When Al6FeRh5 (space group #71) is calculated with PBEsol+DMFT at 600 K with a fixed double counting, paramagnetic, the paramagnet's gap by DMFT is 0.0 eV, the mass enhancement by DMFT is 1.22, the electronic heat capacity coefficient γ by DMFT, per formula unit is 5.3 mJ/(mol K²), the largest instantaneous local moment along one axis by DMFT is 1.61 μB and the paramagnet's largest lasting local moment along one axis by DMFT is 0.17 μB. We ran r2SCAN meta-GGA on the (001) surface of omeiite (OsAs2) (space group Pnnm) and found that its surface energy is 1.7 J/m². We ran r2SCAN meta-GGA on the C2Nb2Th (11-1) surface (space group #15) and found that its surface energy is 1.6 J/m². We ran r2SCAN meta-GGA on Fe3Pd4Cu (space group P4/mmm) and found that its volume is 14 Å³ per atom. When MgS5Zn4 (space group #156) is calculated with r2SCAN+rVV10, the formation energy is -1.1 eV per atom. We ran r2SCAN+rVV10 on CsLiBr2 (space group P4/nmm) and found that its density is 3.85 g/cm³, its energy above competing phases is 1 meV/atom and its cohesive energy is 3.24 eV/atom. When the Mn3N (10-11) surface (space group #182) is calculated with r2SCAN+rVV10, the surface energy is 1.9 J/m². When CaO is calculated with the RPA on formation and cohesion (on r2SCAN's orbitals), the cohesive energy by the RPA is 5.24 eV per atom and the formation energy by the RPA is -3.24 eV per atom. In experiments on it, the cohesive energy is 5.505 eV per atom (atomization energy per formula unit) and the formation enthalpy is -635.09 kJ/mol (lime, 298 K, calorimetry). When AgHg2InSe4 (space group #8) is calculated with r2SCAN+rVV10, the shear modulus is 12 GPa and the Young's modulus is 33 GPa. When beta-C3N4 is calculated with r2SCAN meta-GGA, the density is 3.56 g/cm³, the energy above competing phases is 528 meV/atom and the cohesive energy is 5.48 eV/atom. Experiment gives C3N4 (cubic (c-C3N4), primitive) a density of 2.62 g/cm³ (X-ray density, recovered to ambient, X-ray diffraction). We ran r2SCAN meta-GGA on 3R-AgInO2 and found that its density is 7.17 g/cm³, its energy above competing phases is -31 meV/atom and its cohesive energy is 3.98 eV/atom. We ran r2SCAN+U on KNi3O11P3 (space group #14) and found that its volume is 11 Å³ per atom. Experimentally, it has a volume of 11.23 Å³/atom (296 K, diffraction). When YMn6Ge6 (space group P6/mmm) is calculated with r2SCAN meta-GGA, the volume is 15 Å³ per atom. We ran r2SCAN meta-GGA on CuIn3P2Te2 (space group P-4m2) and found that its volume is 28 Å³ per atom. We ran r2SCAN meta-GGA on Mg2NiH4 (space group C2/c) and found that its net magnetic moment is 0.0 μB per atom. When Zn5SeS4 (space group P3m1) is calculated with r2SCAN+rVV10, the density is 4.44 g/cm³, the energy above competing phases is 11 meV/atom and the cohesive energy is 3.28 eV/atom.